Simulation summary

SnPBr (P3m1, No. 156); r2SCAN+rVV10; average electron effective mass: 0.42 m0
La2GaYO6 (R-3, No. 148); GGA-PBE; density ρ: 6.359 g/cm³; mean nearest-neighbour distance: 2.123 Å; lattice parameter a: 5.883 Å; c lattice constant: 13.91 Å; average of the 6 shortest interatomic distances from the Y site: 2.238 Å
Sn2Ge7Si3 (P3m1); GGA-PBE; heat of formation: 0.08 eV atom⁻¹
Sr2OS (R-3m); MACE-MPA-0 (machine-learned potential); heat of formation: -2.41 eV atom⁻¹
TiSn2HfO8 (P-1); LDA+U; volume: 11.7 Å^3/atom
LiCaCu4 (Cmmm), +1.5% biaxial strain in the (100) plane; GGA-PBE; theoretical bandgap energy: 0.00 eV
In2S2Te (I4/mmm, No. 139); PBE+D3; near-Fermi-level density of states (DOS, window half-width ≈ 0.2 eV): 0.771 states/eV per atom
4H-Ag (P6_3/mmc, No. 194); r²SCAN; near-Fermi-level density of states (DOS, window half-width ≈ 0.2 eV): 0.267 states/eV per atom; Fermi-surface average of vF: 14.28 10⁵ m/s; ΔE relative to R-3m: 0.53 meV/atom
ordered Cd0.8Hg0.2Te (Imm2, No. 44); GGA-PBEsol; compression modulus: 41 GPa
Ba2OsGaO6 (Fm-3m, No. 225); HSE06 (remark: not the ground state); largest local spin magnetic moment μ_spin: 2.101 μ_B
MnCo3PbGa3 (R3, No. 146), (0001) plane strained biaxially by -2%; GGA-PBEsol; lattice strain perpendicular to the (0001) planes: 2.367 %
La2O3 (Pbcn, No. 60); PET-OMat-S+D3(BJ) (machine-learned potential); volume: 17.0 Å^3/atom; vs observed: La2O3 (Ia-3): volume 18.62 Å³/atom (diffraction)